{"compound": "K3AgCl4", "space_group": "Cmmm", "method": "DFT-r2SCAN", "density [g/cm³]": 2.705, "mean distance to the nearest neighbour [Å]": 2.955, "lattice constant a [Å]": 8.562, "lattice constant b [Å]": 12.13, "lattice constant c [Å]": 4.337, "mean distance from the Ag site to its 6 nearest neighbours [Å]": 2.897}
{"compound": "Hf2TiRh3", "space_group": "P4/mmm", "method": "DFT-r2SCAN", "density [g/cm³]": 12.09, "mean distance to the nearest neighbour [Å]": 2.742, "lattice constant a [Å]": 3.096, "lattice constant c [Å]": 10.23, "mean distance from the Hf site to its 14 nearest neighbours [Å]": 2.995}
{"compound": "orthorhombic MnO3Pb2", "space_group": "Immm", "method": "DFT-r2SCAN", "remark": "not the ground state", "density [g/cm³]": 9.216, "mean distance to the nearest neighbour [Å]": 2.173, "lattice constant a [Å]": 3.628, "lattice constant b [Å]": 3.894, "lattice constant c [Å]": 13.20, "mean distance from the Pb site to its 7 nearest neighbours [Å]": 2.671}
{"compound": "monoclinic N4Ru2TaZr", "space_group": "P2/m", "method": "DFT-r2SCAN", "density [g/cm³]": 10.59, "mean distance to the nearest neighbour [Å]": 2.172, "lattice constant a [Å]": 4.875, "lattice constant b [Å]": 3.269, "lattice constant c [Å]": 5.655, "β of the conventional cell [°]": 112.7}
{"compound": "trigonal C4MoTa2W", "space_group": "P3m1", "method": "DFT-r2SCAN", "density [g/cm³]": 13.00, "mean distance to the nearest neighbour [Å]": 2.215, "lattice constant a [Å]": 2.993, "lattice constant c [Å]": 11.36, "mean distance from the C site to its 6 nearest neighbours [Å]": 2.237}
{"compound": "RbCuO2", "space_group": "Cmcm", "method": "DFT-r2SCAN", "density [g/cm³]": 3.869, "mean distance to the nearest neighbour [Å]": 2.065, "lattice constant a [Å]": 4.839, "lattice constant b [Å]": 11.88, "lattice constant c [Å]": 5.406, "mean distance from the Rb site to its 6 nearest neighbours [Å]": 2.907, "experiment": "a = 4.78, b = 12.02, c = 5.43 Å (diffraction, on the paper's own axes)"}
{"compound": "trigonal AuNi3Sn2", "space_group": "P-3m1", "method": "DFT-r2SCAN", "density [g/cm³]": 11.42, "mean distance to the nearest neighbour [Å]": 2.596, "lattice constant a [Å]": 4.335, "lattice constant c [Å]": 5.452, "mean distance from the Ni site to its first shell of neighbours [Å]": 2.772}
{"compound": "orthorhombic Mg2Pb3Se2Te3", "space_group": "Imm2", "method": "DFT-r2SCAN", "density [g/cm³]": 6.811, "mean distance to the nearest neighbour [Å]": 2.965, "lattice constant a [Å]": 4.303, "lattice constant b [Å]": 6.278, "lattice constant c [Å]": 21.85, "mean distance from the Mg site to its 6 nearest neighbours [Å]": 3.018}
{"compound": "rhombohedral CdIn2O6Pb", "space_group": "R3", "method": "DFT-r2SCAN", "density [g/cm³]": 8.046, "mean distance to the nearest neighbour [Å]": 2.147, "lattice constant a [Å]": 5.598, "lattice constant c [Å]": 14.72, "mean distance from the In site to its 6 nearest neighbours [Å]": 2.191}
{"compound": "orthorhombic NbTe8VW2", "space_group": "Imm2", "method": "r2SCAN+rVV10", "density [g/cm³]": 8.035, "mean distance to the nearest neighbour [Å]": 2.732, "lattice constant a [Å]": 3.600, "lattice constant b [Å]": 28.29, "lattice constant c [Å]": 6.221, "mean distance from V to its 6 nearest neighbours [Å]": 2.726}
{"compound": "monoclinic ordered VSi0.5Ge0.5", "space_group": "P2_1", "method": "DFT-r2SCAN", "density [g/cm³]": 6.168, "mean distance to the nearest neighbour [Å]": 2.412, "lattice constant a [Å]": 4.775, "lattice constant b [Å]": 4.777, "lattice constant c [Å]": 4.783, "β of the conventional cell [°]": 90.78}
{"compound": "CoZnSi", "space_group": "P21/m", "method": "DFT-PBEsol", "density [g/cm³]": 6.340, "mean distance to the nearest neighbour [Å]": 2.302, "lattice constant a [Å]": 4.516, "lattice constant b [Å]": 3.816, "lattice constant c [Å]": 4.905, "β of the conventional cell [°]": 109.2}
{"compound": "tetragonal Cd3S4Sn", "space_group": "P4/mmm", "method": "DFT-r2SCAN", "density [g/cm³]": 5.698, "mean distance to the nearest neighbour [Å]": 2.708, "lattice constant a [Å]": 3.929, "lattice constant c [Å]": 11.03, "mean distance from the Cd site to its 6 nearest neighbours [Å]": 2.763}
{"compound": "orthorhombic Ag4Au3PdSc4", "space_group": "Imm2", "method": "DFT-r2SCAN", "density [g/cm³]": 9.946, "mean distance to the nearest neighbour [Å]": 2.840, "lattice constant a [Å]": 4.978, "lattice constant b [Å]": 9.955, "lattice constant c [Å]": 8.818, "mean distance from Au to its 10 nearest neighbours [Å]": 2.900}
{"compound": "tetragonal PdTiZr", "space_group": "P4/nmm", "method": "DFT-r2SCAN", "density [g/cm³]": 7.561, "mean distance to the nearest neighbour [Å]": 2.786, "lattice constant a [Å]": 3.191, "lattice constant c [Å]": 10.59, "mean distance from the Pd site to its 13 nearest neighbours [Å]": 2.963}
{"compound": "orthorhombic BiGaIn3P3", "space_group": "Pmm2", "method": "DFT-r2SCAN", "density [g/cm³]": 5.537, "mean distance to the nearest neighbour [Å]": 2.528, "lattice constant a [Å]": 4.217, "lattice constant b [Å]": 8.523, "lattice constant c [Å]": 5.976, "mean distance from the Bi site to its 4 nearest neighbours [Å]": 2.826}
{"compound": "ZnSiP2", "space_group": "Pna21", "method": "DFT-r2SCAN", "density [g/cm³]": 3.405, "mean distance to the nearest neighbour [Å]": 2.273, "lattice constant a [Å]": 6.458, "lattice constant b [Å]": 7.568, "lattice constant c [Å]": 6.203, "mean distance from the P site to its 2 nearest neighbours [Å]": 2.255, "experiment": "ZnSiP2 (I-42d): density 3.39 g/cm³ (X-ray)"}
{"compound": "hexagonal PbTe", "space_group": "P6_3/mmc", "method": "DFT-PBEsol", "density [g/cm³]": 8.189, "mean distance to the nearest neighbour [Å]": 3.242, "lattice constant a [Å]": 4.467, "lattice constant c [Å]": 7.856, "mean distance from the Pb site to its 8 nearest neighbours [Å]": 3.413, "experiment": "PbTe (altaite, Fm-3m): density 8.15 g/cm³ (natural mineral)"}
{"compound": "tetragonal Mg4O5Ta", "space_group": "I4/m", "method": "DFT-r2SCAN", "density [g/cm³]": 6.045, "mean distance to the nearest neighbour [Å]": 2.083, "lattice constant a [Å]": 6.842, "lattice constant c [Å]": 4.204, "mean distance from the Ta site to its 6 nearest neighbours [Å]": 2.220}
{"compound": "In5AsSb4", "space_group": "R3m", "method": "DFT-r2SCAN", "density [g/cm³]": 5.571, "mean distance to the nearest neighbour [Å]": 2.778, "lattice constant a [Å]": 4.576, "lattice constant c [Å]": 56.02, "mean distance from the In site to its 4 nearest neighbours [Å]": 2.803}
{"compound": "orthorhombic As3Ga5Se3", "space_group": "Pmm2", "method": "DFT-r2SCAN", "density [g/cm³]": 5.087, "mean distance to the nearest neighbour [Å]": 2.412, "lattice constant a [Å]": 3.952, "lattice constant b [Å]": 11.84, "lattice constant c [Å]": 5.654, "mean distance from the As site to its 4 nearest neighbours [Å]": 2.446}
{"compound": "rhombohedral Ag3AuSe2", "space_group": "R32", "method": "DFT-r2SCAN", "density [g/cm³]": 7.304, "mean distance to the nearest neighbour [Å]": 2.485, "lattice constant a [Å]": 7.846, "lattice constant c [Å]": 8.680, "mean distance from the Se site to its 4 nearest neighbours [Å]": 2.518, "experiment": "Ag3AuSe2 (fischesserite, I4132): density 9.05 g/cm³ (calculated from X-ray cell)"}
{"compound": "cubic B2InSc6Sn", "space_group": "Fm-3m", "method": "DFT-PBEsol", "density [g/cm³]": 4.422, "mean distance to the nearest neighbour [Å]": 2.501, "lattice constant a [Å]": 9.238, "mean distance from Sn to its 12 nearest neighbours [Å]": 3.266, "mean distance from In to its 12 nearest neighbours [Å]": 3.266}
{"compound": "rock-salt FNa", "method": "DFT-PBEsol", "density [g/cm³]": 2.782, "mean distance to the nearest neighbour [Å]": 2.323, "lattice constant a [Å]": 4.646, "mean distance from the F site to its 6 nearest neighbours [Å]": 2.323, "experiment": "density 2.8 g/cm³ (villiaumite, mineral specific gravity), a = 4.61 Å (rocksalt)"}